DFT results

NaSrLaF6 [#143] by DD-r²SCANH -> calculated widest gap near the Fermi level 12.54 eV, calculated gap between filled and empty levels 12.54 eV
2H β-CuCNS, Zn on the C site, 1 of 8 replaced by HISS (remark: doubtful) -> calculated widest gap near the Fermi level 1.948 eV [expt.: undoped CuCNS (P63mc): band gap = 3.6 eV]
CuBiHfS4 [#74] by HSE06 -> calculated widest gap near the Fermi level 1.180 eV, calculated gap between filled and empty levels 1.180 eV
vacancy-ordered double perovskite Rb2HfCl6 [#225], neutral H in an interstitial position, simulation box of 36 atoms by HSE06 -> calculated widest gap near the Fermi level 4.435 eV, calculated gap between filled and empty levels 0.616 eV, net spin moment of the cell 1 μB, largest spin moment on one atom 0.230 μB
Sc3AuO6 [P-1], neutral Au-on-Sc antisite (6-fold site), 30-atom cell by PBEsol (remark: doubtful) -> calculated widest gap near the Fermi level 1.290 eV
BaBe2ZnB2O6F2 [#147], N on the O site, x_N = 16.7% by B3LYP -> calculated widest gap near the Fermi level 3.147 eV, calculated gap between filled and empty levels 3.147 eV, net spin moment of the cell 1 μB, largest spin moment on one atom 0.589 μB
AlNbO4 [#18] by GW (G0W0@r²SCAN) -> calculated widest gap near the Fermi level 3.970 eV, calculated gap between filled and empty levels 3.970 eV
BaSrHgSn [#216], neutral Hg vacancy, simulation box of 32 atoms by r²SCANh -> calculated widest gap near the Fermi level 0.631 eV, calculated gap between filled and empty levels 0.631 eV
Ba2V3O9 [#4], W on the vanadium site (site 2 of 3), 1 of 6 replaced by PBEsol -> calculated widest gap near the Fermi level 2.199 eV, calculated gap between filled and empty levels 0.000 eV
ThPbI5Br [#9], Ta on the Th site, 1 of 4 replaced by rVV10 (remark: doubtful) -> calculated widest gap near the Fermi level 1.216 eV
YScO3 [#148], neutral F in an interstitial position, simulation box of 40 atoms by r²SCAN+rVV10 -> calculated widest gap near the Fermi level 3.318 eV, calculated gap between filled and empty levels 1.487 eV [expt.: YScO3 (amorphous): band gap = 6.0 eV (film)]
YScAl2N4 [#160], Pb on the Y site, 1 of 4 replaced by DD-PBE0 (remark: doubtful: the moment doesn't fit the electron count, so bands are partly filled on this k-mesh) -> calculated widest gap near the Fermi level 0.401 eV, calculated gap between filled and empty levels 0.000 eV, net spin moment of the cell 0.750 μB, largest spin moment on one atom 0.127 μB